Compound	Symmetry	System	Method	Remark	Result	measured
BaAl₂Si₂	I4/mmm, no. 139	-	TM	-	mean atomic volume 21.2 Å³ per atom	BaAl2Si2 (Pnma): volume 23.17 Å³/atom (90 K, diffraction)
Cs2H2SSe	Pm	-	r2SCAN	-	mean atomic volume 32.8 Å³ per atom	-
Cd₂HgSeTeS	C2, no. 5	-	SevenNet-0+D3(BJ) (machine-learned potential)	-	E_form -0.40 eV/atom	-
Ta₂NbAu	P4/mmm, no. 123	-	PBEsol	-	lowest ω_opt(Γ) (< 0 if imaginary) 105.3 cm^-1	-
ZrSc₇Sn₄	I4̄2m, no. 121	-	SOGGA	-	near-Fermi-level density of states (DOS, window half-width ≈ 0.4 eV) 0.897 states/eV per atom	-
InO	I4/mmm	at 8 GPa	WC	-	computed bandgap 1.08 eV	-
Zr2Nb2CN3	Cmmm	-	PBEsol+SOC	doubtful: it includes the strain energy of another functional's geometry	E_form -1.33 eV/atom	-
Al₂PSb	R3m, no. 160	+2.4% biaxial strain in the (0001) plane	r2SCAN	-	perpendicular strain ε_⊥ along the (0001) normal -1.121 %	-
ErAlO₃	R3̄c, no. 167	-	HSE06	-	highest spin magnetic moment among all atomic sites 2.964 Bohr magnetons	-
Hf2PdSi2	Immm	-	PET-OMat-S (machine-learned potential)	-	mean atomic volume 16.7 Å³ per atom	-
Nb3Mo3Al2	Pmm2	-	r2SCAN	doubtful	electron-phonon coupling parameter 0.893; electron mean free path at 300 K 1.467 nm	-
SrCu₂SiS₃Se	P1, no. 1	+1.6% biaxial strain in the (001) plane, other dimensions held	PBEsol	-	lowest ω_opt(Γ) (< 0 if imaginary) 36.61 cm^-1; mean high-frequency relative permittivity 6.939; n_avg (long-wavelength limit, mean over directions) 2.634	-
α′-Ag₃In	-	-0.5% uniaxial strain along [111]	r2SCAN	doubtful: the k-mesh, or the interpolation on it, may be too coarse; without LO-TO splitting	top zone-centre optical mode 148 cm^-1	-
Cs₂KCo₃Se₆	C2/m, no. 12	+1.2% biaxial strain in the (100) plane	MACE-MPA-0 (machine-learned potential)	without LO-TO splitting	top zone-centre optical mode 237 cm^-1	-
TaMoN	P4/nmm	-	PBEsol	without LO-TO splitting	top zone-centre optical mode 600 cm^-1	-
MgCu₂SiSeTe₃	Cm, no. 8	+2.25% biaxial strain in the (001) plane	HSE06	-	d_max from Se to its first coordination shell 2.653 Å; perpendicular strain ε_⊥ along the (001) normal -2.825 %	-
Ir₂PbGe	P6̄m2, no. 187	-	r2SCAN	-	max. Γ phonon freq. (computed cell) 214.3 cm^-1; mixing energy relative to IrPb and IrGe in the P63/mmc structure 66.60 meV/atom	-
MgHg₂Zn₂S₅	Imm2, no. 44	-	r2SCAN	-	computed lowest direct band-gap energy E_dir 1.101 eV	-
In3Al2As2Sb3	Imm2	-	HISS+SOC	-	computed lowest direct band-gap energy E_dir 0.858 eV	-
GeSiS₄	I4̄, no. 82	-	PBEsol	-	E_form -0.51 eV/atom	-
Sn2PtTe6	P-3m1	-	SCAN+rVV10	-	E_form -0.22 eV/atom	-
In₂TeS	P1, no. 1	-	HSE06+D3(BJ)	-	computed bandgap 1.46 eV	-
K₂SrIn	P4/mmm, no. 123	-	HSE06	doubtful	average electron speed at the Fermi level 3.453 10⁵ m/s	-
SrAg₂SiSTe₃	Cm, no. 8	-	HSE06	-	lowest ω_opt(Γ) (< 0 if imaginary) 20.74 cm^-1	-